Calculated properties

With HISS, we obtain for BaSn2O3 in Cmcm a band gap calculated with HISS of 2.57 eV and a calculated HISS minimum direct gap minus fundamental gap of 0.29 eV.
With HISS, we obtain for defect chalcopyrite CdAl2Te4 in I-4 a band gap calculated with HISS of 2.85 eV and a calculated HISS minimum direct gap minus fundamental gap of 0.00 eV.
With HISS, we obtain for BaGa2SiSe6 in P1 a band gap calculated with HISS of 3.47 eV and a calculated HISS minimum direct gap minus fundamental gap of 0.20 eV. Experiment gives BaGa2SiSe6 (trigonal, R3) a band gap of 2.88 eV.
With HISS, we obtain for CaMg2As2 in P-3m1 a band gap calculated with HISS of 2.21 eV and a calculated HISS minimum direct gap minus fundamental gap of 0.63 eV.
Calculations on defect chalcopyrite zinc selenogallate with HISS yield a band gap calculated with HISS of 2.92 eV and a calculated HISS minimum direct gap minus fundamental gap of 0.00 eV. In the lab, it shows a band gap of 2.2 eV (defect chalcopyrite, 298 K, approximate).
With HISS, we obtain for defect chalcopyrite cadmium indium telluride in I-4 a band gap calculated with HISS of 1.93 eV and a calculated HISS minimum direct gap minus fundamental gap of 0.00 eV. Experiment gives it a band gap of 1.27 eV (optical absorption).
With HISS, we obtain for defect chalcopyrite mercury selenogallate a band gap calculated with HISS of 2.20 eV and a calculated HISS minimum direct gap minus fundamental gap of 0.00 eV. Experimentally, it has a band gap of 1.95 eV (single crystal, photoelectric measurements).